## Sc3Zn2Si4 (C2/m)
DFT-PBEsol results
calculated electronic band gap: 0.00 eV

## CrCo2Ni9 (P4/mmm)
DFT (LDA) results
calculated electronic band gap: 0.00 eV

## Cd5HgS4Se2 (P3m1)
DFT-PBEsol results
calculated electronic band gap: 0.31 eV

## CaB2F8 (P-3m1), +1.6% biaxial strain in the (0001) plane
r2SCAN0 results
calculated electronic band gap: 11.35 eV

## Ir8Si (I4/mmm), on the lattice of Ni8Si
HSEsol results
calculated electronic band gap: 0.00 eV

## C10H10Br2CdN6O2 (P-1)
DD-r2SCANH results
calculated electronic band gap: 4.82 eV

## BiS2 (C2/m), -1.6% uniaxial strain along [001]
HSE06+D3(BJ) results
calculated electronic band gap: 1.66 eV
measured: BiS2 (monoclinic high-pressure phase, C2/m): band gap 1.1 eV (powder, UV-Vis-NIR spectroscopy)

## rock-salt HgS
HSE06+D3(BJ) results
calculated electronic band gap: 0.00 eV
measured: HgS (phase not stated): band gap 2.0 eV (pigment vermilion)

## CrFeB4 (P6/mmm)
DFT-HSE06 results
remark: doubtful: it relaxed to a cell whose proportions differ from the given one's by over 8%
calculated electronic band gap: 0.00 eV

## B2 PdIn, -1.5% biaxial strain in the (111) plane
GW (G₀W₀@PBE) results
calculated electronic band gap: 0.00 eV
measured: unstrained PdIn (B2, Pm-3m): band gap 0 eV (a metal, no gap)

## CdSe (P42/mnm)
DFT-r2SCAN results
calculated electronic band gap: 1.19 eV
measured: CdSe (hexagonal, P63mc): band gap 1.74 eV

## Hf3ZrO8 (Amm2), +2% biaxial strain in the (001) plane
DFT-r2SCAN results
calculated electronic band gap: 4.59 eV

## ZnSbAs (P3m1), -4.5% biaxial strain in the (0001) plane, other dimensions held
DFT-PBEsol results
calculated electronic band gap: 0.00 eV

## Sn3GeO8 (Immm), -1.6% biaxial strain in the (001) plane
DFT-HSE06 results
calculated electronic band gap: 3.36 eV

## Fr2NaLiSe2 (P-4m2)
MVS results
calculated electronic band gap: 3.26 eV

## TiSnTeS3, two-dimensional structure, on the lattice of ZrSnTeS3
rev-vdW-DF2 results
calculated electronic band gap: 0.00 eV

## Pb2STe (R3m), +1% biaxial strain in the (0001) plane
DFT-HSE06 results
calculated electronic band gap: 1.01 eV

## TiPtSi (P63mc)
HSEsol results
calculated electronic band gap: 0.00 eV

## Zn5SeTe4 (I-4), on the lattice of Zn5STe4
DFT-HSE06 results
calculated electronic band gap: 2.29 eV

## CuCo2Sn2 (Pmma), +1.6% biaxial strain in the (100) plane, other dimensions held
TASK results
calculated electronic band gap: 0.00 eV

## PbZn2Se2Te (P3m1)
r2SCAN0 results
calculated electronic band gap: 1.77 eV

## SrSb4O6Br2 (I4/mmm), -1.5% biaxial strain in the (001) plane
HSE06+D3 results
calculated electronic band gap: 1.41 eV

## PdCo4Ag (F-43m)
TPSS results
calculated electronic band gap: 0.00 eV

## VNi4S4 (I-42m)
DFT-HSE06 results
calculated electronic band gap: 0.00 eV